DFT results

| Compound | Symmetry | Case | observed | Method | Result |
|---|---|---|---|---|---|
| SrCa4CdSe6 | C2/m, No. 12 | - | - | DFT-r2SCAN | shortest distance from Se to its first shell of neighbours 2.819 Å; longest distance from Se to its first shell of neighbours 3.098 Å |
| arsenic triselenide | C2/m, No. 12 | uniaxial strain ε = -1.5% along [100] | As2Se3 (C2/m): a = 13.37, b = 3.73, c = 9.31 Å (powder, diffraction, on the paper's own axes); unstrained As2Se3 (amorphous, glass): density 4.69 g/cm³ | r²SCAN+D3(BJ) | lattice constant a 13.43 Å; lattice constant b 3.736 Å; lattice constant c 9.502 Å; density 5.411 g/cm³; mean distance to the nearest neighbour 2.484 Å; shortest distance from As to its first shell of neighbours 2.416 Å |
| CsVOBrCl3 | P1, No. 1 | +2% biaxial strain parallel to (100) | - | DFT-HSE06 | calculated smallest direct gap 2.245 eV |
| TiAuAl | F-43m | - | - | PET-MAD-S 1.6 (machine-learned potential) | bulk modulus 130 GPa |